Simulation summary

GaS [R-3m], applied [1-100]–[0001] shear of +1.12% by N12-SX -> computed direct band gap 2.773 eV [experiment: GaS (3-layer polytype, R-3m): band gap = 2.55 eV (film, room-temperature photoluminescence)]
CdAl2Te4 [P-42m] by B3LYP -> computed direct band gap 2.585 eV
MgZrIrIn [F-43m] by DFT-LDA -> computed direct band gap 1.322 eV
CsNaH₂I₄ [I422] by DFT-LDA -> computed direct band gap 2.876 eV
Ca2AuAs [Fm-3m] by revM11 -> computed direct band gap 3.797 eV
Ga₄Al₃P₇ [R3m], lattice parameters set to Ga₄Al₃As₇ values by HSE06 hybrid DFT -> computed direct band gap 2.116 eV
Cd4MgZnSe5Te [Cm] by DD-r²SCANH+SOC -> computed direct band gap 1.962 eV
ordered AlP₀.₂As₀.₈ [R3m] by HISS -> computed direct band gap 3.317 eV